{"compound": "Ir8Ni", "space_group": "I4/mmm, #139", "system": "uniaxial strain ∥ [100]: -1.5%", "method": "HSE", "computed electronic band gap [eV]": 0.00}
{"compound": "KMnBiCl6", "space_group": "P312", "method": "GGA-PBEsol", "computed electronic band gap [eV]": 2.38}
{"compound": "LiSeAsS", "space_group": "Cm, #8", "method": "DFT-LDA", "computed electronic band gap [eV]": 0.36}
{"compound": "ordered In0.2Al0.8P0.2Sb0.8", "space_group": "I-4, #82", "system": "external pressure of 0.5 GPa", "method": "GW (G₀W₀@HSE06)", "computed electronic band gap [eV]": 1.84}
{"compound": "Zr6CrSb2", "space_group": "P-62m, #189", "system": "ε = -1.5% along [1-100], all other strain components zero", "method": "HSE", "computed electronic band gap [eV]": 0.00}
{"compound": "ordered Sc0.6Ga0.4N", "space_group": "I-4m2, #119", "method": "r2SCANh", "computed electronic band gap [eV]": 3.15}
{"compound": "FeAlSi2", "space_group": "Cmcm", "system": "+3% uniaxial strain along [001]", "method": "r²SCAN", "computed electronic band gap [eV]": 0.00}
{"compound": "NaGaTe2", "space_group": "Cccm", "method": "mBJ", "computed electronic band gap [eV]": 1.25}
{"compound": "Ru2CoNiAl4", "space_group": "P4mm, #99", "method": "HISS+SOC", "computed electronic band gap [eV]": 0.00}
{"compound": "SrCr7O12", "space_group": "Im-3, #204", "method": "AM05", "computed electronic band gap [eV]": 0.00}
{"compound": "CdIrSn2", "space_group": "Cmcm", "method": "HSE", "computed electronic band gap [eV]": 0.00}
{"compound": "AgCN", "space_group": "R3m", "system": "-1% biaxial strain in the (11-20) plane", "method": "GW (G₀W₀@PBEsol)", "computed electronic band gap [eV]": 5.49}
{"compound": "MgCdZn4O6", "space_group": "P3, #143", "system": "+3% (0001) biaxial strain, out-of-plane dimension fixed", "method": "r²SCAN", "computed electronic band gap [eV]": 1.30}
{"compound": "YScAl4N6", "space_group": "Pm, #6", "system": "uniaxial strain ∥ [001]: +2.4%", "method": "HSEsol", "computed electronic band gap [eV]": 2.40}
{"compound": "zinc metatitanate (ZnTiO3)", "space_group": "I4/mcm, #140", "method": "r2SCANh", "computed electronic band gap [eV]": 2.95, "observed": "ZnTiO3 (R-3): band gap 3.1 eV"}
{"compound": "C6H5NS3", "space_group": "P21/m, #11", "system": "external pressure of 1 GPa", "method": "HSE06+D3(BJ)", "computed electronic band gap [eV]": 1.83}
{"compound": "CaTiP2O8", "space_group": "C2/m, #12", "system": "+1.2% isotropic strain within the (100) plane", "method": "CAM-B3LYP", "computed electronic band gap [eV]": 7.26}
{"compound": "Cs2LiGaF6", "space_group": "Fm-3m, #225", "method": "rMGGAC", "computed electronic band gap [eV]": 7.74}
{"compound": "WC-type molybdenum phosphide", "system": "-1% isotropic strain within the (11-20) plane", "method": "HSE", "computed electronic band gap [eV]": 0.00, "observed": "unstrained MoP (P-6m2): band gap 0 eV (a metal, no gap)"}
{"compound": "GdSCl", "space_group": "P4/nmm, #129", "method": "r²SCAN", "computed electronic band gap [eV]": 1.45}
{"compound": "SrAuP", "space_group": "P63/mmc", "method": "WC", "computed electronic band gap [eV]": 0.00}
{"compound": "Sc2Ti6N", "space_group": "Fm-3m, #225", "method": "HSE", "computed electronic band gap [eV]": 0.00}
{"compound": "ordered Cd0.4Hg0.4Zn0.2Se0.6S0.4", "space_group": "Cm, #8", "system": "+1% isotropic strain within the (100) plane", "method": "HSE", "computed electronic band gap [eV]": 1.00}
{"compound": "TaPt2Se3Te3", "space_group": "Cm, #8", "system": "external pressure of 2 GPa", "method": "r2SCAN+D3(BJ)-ATM+SOC", "computed electronic band gap [eV]": 0.00}
{"compound": "FeZn6", "space_group": "Fm-3m, #225", "system": "+3% (111) biaxial strain, out-of-plane dimension fixed", "method": "r²SCAN", "computed electronic band gap [eV]": 0.00}
{"compound": "Ta2RuC", "space_group": "P63/mmc, #194", "system": "external pressure of 15 GPa", "method": "HSEsol", "computed electronic band gap [eV]": 0.00}
{"compound": "manganese niobate (MnNb2O6)", "space_group": "P42/mnm, #136", "method": "r²SCAN", "computed electronic band gap [eV]": 0.87}
{"compound": "IrPt2PdSi4", "space_group": "Pm, #6", "method": "DFT-LDA", "computed electronic band gap [eV]": 0.00}
{"compound": "BaRa2Sc3Si3H3", "space_group": "R3, #146", "method": "rMS-RPBEl", "computed electronic band gap [eV]": 1.10}
{"compound": "ScTiTaO6", "space_group": "P-31c, #163", "method": "MN15", "computed electronic band gap [eV]": 6.55}
{"compound": "Tl2Al3P3S3", "space_group": "Pmm2, #25", "method": "HSE", "computed electronic band gap [eV]": 1.65}
{"compound": "NbAl2Co", "space_group": "I4/mmm", "system": "spins ferromagnetic", "method": "r²SCAN", "computed electronic band gap [eV]": 0.00}